Formula & Symmetry & System & Method & Volume [Å³ per atom] & measured \\
\hline
ferroelectric NaNO2 & - & -1% biaxial strain in the (010) plane & r2SCAN & 12.6 & unstrained NaNO2 (Imm2): volume 13.83 Å³/atom (diffraction) \\
K4CdP2 & No. 166 & - & LDA & 33.3 & - \\
TiNbC2 & P4/mmm & - & PET-OMAD-S (machine-learned potential) & 10.5 & - \\
OsAl & Pm-3m & - & PBEsol & 13.4 & - \\
L21 HfPd2Al & - & at 16 GPa & PBEsol & 14.8 & - \\
rock-salt SnTe & No. 225 & at 3 GPa & PBEsol & 29.4 & SnTe (Fm-3m) at ambient pressure: volume 31.55 Å³/atom (diffraction) \\
body-centered tetragonal In & - & +2% uniaxial strain along [100] & r2SCAN & 26.3 & unstrained In (I4/mmm): volume 26.14 Å³/atom (diffraction) \\
B2 W0.5Mo0.5 & No. 221 & - & PBEsol & 15.5 & - \\
zinc-blende GaP & - & -0.75% biaxial strain in the (001) plane & MACE-MPA-0 (machine-learned potential) & 20.7 & unstrained GaP (F-43m): volume 20.24 Å³/atom (diffraction) \\
Na4Cl3F & No. 221 & - & BLYP & 21.9 & - \\
TiP & No. 194 & - & r2SCAN & 15.8 & - \\
rock-salt TiN & No. 225 & - & r2SCAN & 9.5 & volume 9.49 Å³/atom (diffraction) \\
face-centered cubic Pt & - & -0.8% uniaxial strain along [110] & PW91 & 15.7 & unstrained Pt (Fm-3m): volume 15.09 Å³/atom (diffraction) \\
KAs4O6I & P6/mmm & - & r2SCAN & 18.8 & volume 18.45 Å³/atom (diffraction) \\
Mo & Im-3m & at 5 GPa & PBEsol & 15.1 & Mo (Im-3m) at ambient pressure: volume 15.57 Å³/atom (diffraction) \\
rutile ZnF2 & No. 136 & at 12 GPa & PET-MAD-S 1.6 (machine-learned potential) & 10.6 & ZnF2 (P42/mnm) at ambient pressure: volume 11.56 Å³/atom (293 K, diffraction) \\
HfSiC2 & P-4m2 & - & PET-MAD-S 1.6 (machine-learned potential) & 12.9 & - \\
B2 CoAl & - & - & AM05 & 11.2 & - \\
ZrTaC2 & P4/mmm & - & PBEsol & 11.7 & - \\
NiAs-type PtSn & No. 194 & - & PBEsol & 20.0 & volume 19.91 Å³/atom (diffraction) \\
ScB2C2 & No. 127 & - & PET-OMAD-S (machine-learned potential) & 8.9 & - \\
rock-salt MgS & No. 225 & -3% uniaxial strain along [110] & PBEsol & 17.1 & unstrained MgS (Fm-3m): volume 17.61 Å³/atom (diffraction) \\
K2PdBr4 & P4/mmm & - & rev-vdW-DF2 & 33.4 & volume 33.79 Å³/atom (diffraction) \\
ScGaN2 & R-3m & +1% biaxial strain in the (0001) plane & RPBE & 11.1 & - \\